First-principles data

Ni3SnN (Pm-3m); r²SCAN; volume: 11.6 Å³ per atom
monoclinic Cu3NiO6 (No. 4); r2SCAN+U; volume: 9.3 Å³ per atom
tetragonal BaCuZnGe2 (No. 119); r2SCAN+rVV10; volume: 20.4 Å³ per atom
monoclinic Y3B2 (No. 11); r²SCAN; volume: 20.2 Å³ per atom
orthorhombic FeNiSbAs (No. 31); r²SCAN; volume: 15.9 Å³ per atom
Be2CON2 (Cmc21); r2SCAN+rVV10; volume: 6.3 Å³ per atom
orthorhombic Mn2Pd2H (No. 64); r²SCAN; volume: 12.5 Å³ per atom
monoclinic Ti2Ni4P3 (No. 6); r2SCAN+rVV10; volume: 11.8 Å³ per atom
tetragonal VBrF2 (No. 123); r2SCAN+U; volume: 19.0 Å³ per atom
orthorhombic AlSi3 (No. 74); r²SCAN; volume: 19.2 Å³ per atom
monoclinic La2TiO5 (No. 12); r²SCAN; volume: 15.0 Å³ per atom [experiment: La2TiO5 (Pnma): volume 15.47 Å³/atom (diffraction)]
Cs3PdO2 (P42/mnm); r²SCAN; volume: 28.9 Å³ per atom
monoclinic Ga2RuOS2 (No. 14); r2SCAN+rVV10; volume: 17.2 Å³ per atom
Zr5C3 (P21/m); r²SCAN; volume: 16.3 Å³ per atom
monoclinic SrZnGa2S5 (No. 8); r²SCAN; volume: 23.2 Å³ per atom
FeMoO3 (P-1); r2SCAN+U; volume: 11.3 Å³ per atom